Simulation summary

r²SCAN+rVV10 predicts that rock-salt HRb (110) (10.5 Å thin film) has an electron affinity χ of 0.63 eV. DFT (PBE) predicts that the (100) surface of tetragonal SrTiO3 (space group I4/mcm) (11.1 Å film) has an electron affinity χ of 3.66 eV. In experiments on SrTiO3 (perovskite, Pm-3m), the electron affinity is 4.1 eV (single crystal). PBE+D3(BJ) gives ordered Mg0.5Zn0.5O (11-20) (space group R3m, rhombohedral) (9.7 Å thin film) an electron affinity χ of 3.71 eV. r²SCAN+rVV10 predicts that Pb3S2Se (010) (space group Immm, orthorhombic) (9.0 Å thin film) has an electron affinity χ of 3.45 eV. DFT (PBE) predicts that Hg2Mg2S3Se (11-20) (space group R3m, rhombohedral) (4.2 Å thin film) has an electron affinity χ of 3.65 eV. rSCAN predicts that the (110) surface of zinc-blende CdS (space group F-43m) (4.2 Å film) has an electron affinity χ of 3.87 eV. In the lab, CdS (P63mc) shows an electron affinity of 4.5 eV (n-type). HSE06@PBE gives Ge5Si (010) (space group Imm2, orthorhombic) (film thickness: 18.0 Å, termination: H) an electron affinity χ of 3.46 eV. rVV10 predicts that Ba2O6PbSn (100) (space group I4/m, tetragonal) (5.9 Å thin film) has an electron affinity χ of 4.31 eV. DFT-LDA predicts that AlGaInP3 (11-20) (space group P3m1, trigonal) (7.9 Å thin film) has an electron affinity χ of 4.40 eV. PBE+D3(BJ) predicts that a free-standing 2D crystal of ordered Sb2Se1.5Te1.5 (space group Pm, monoclinic) (1-layer-thick film) (remark: doubtful) has an electron affinity χ of 4.17 eV. HSE06@PBE gives a free-standing 2D crystal of hexagonal GaS (1-layer-thick film) an electron affinity χ of 3.49 eV. PBE+D3(BJ) gives a free-standing 2D crystal of GaInSeTe (space group R3m, rhombohedral) (layer count 4) (remark: doubtful) an electron affinity χ of 5.15 eV. DFT-LDA predicts that chalcopyrite AgGaS2 (110) (5.9 Å thin film) has an electron affinity χ of 4.56 eV. DFT-LDA predicts that fluorite F2Sr (110) (8.0 Å thin film) has an electron affinity χ of 1.13 eV. DFT (PBE) gives a free-standing 2D crystal of Bi3SbSe3Te3 (remark: doubtful) an electron affinity χ of 4.77 eV. PBE+D3(BJ) predicts that the (0001) surface plane of quartz (O2Si) (space group P3221, trigonal) (7.3 Å thin film) has an electron affinity χ of 4.94 eV. When O2Si (amorphous) is measured, the electron affinity is 0.9 eV (298 K). DFT (PBEsol) predicts that a free-standing 2D crystal of In3S2Sb3SeTe6 (remark: doubtful) has an electron affinity χ of 5.14 eV. DFT (PBEsol) gives the (11-20) surface of Sc3AlN4 (space group R-3m) (6.2 Å film) an electron affinity χ of 2.68 eV. r2SCAN meta-GGA gives the (11-20) surface of Ga2NAs (space group P3m1) (5.4 Å film) an electron affinity χ of 4.42 eV. DFT (PBE) predicts that a free-standing 2D crystal of GeTe has an electron affinity χ of 3.39 eV. r2SCAN meta-GGA gives Si (111) (film thickness: 9.4 Å, termination: H) an electron affinity χ of 3.64 eV. r2SCAN meta-GGA predicts that the (001) surface of SnTe2 (space group Pa-3) (7.5 Å film) has an electron affinity χ of 3.70 eV. DFT (PBE) predicts that alpha-O3W (100) (space group P4/ncc, tetragonal) (8.0 Å thin film) has an electron affinity χ of 6.70 eV. Measurements on O3W (P21/c) find an electron affinity of 6.4 eV. PBE+D3 predicts that the (11-20) surface of MgCdS2 (space group P3m1) (8.1 Å film) has an electron affinity χ of 3.77 eV.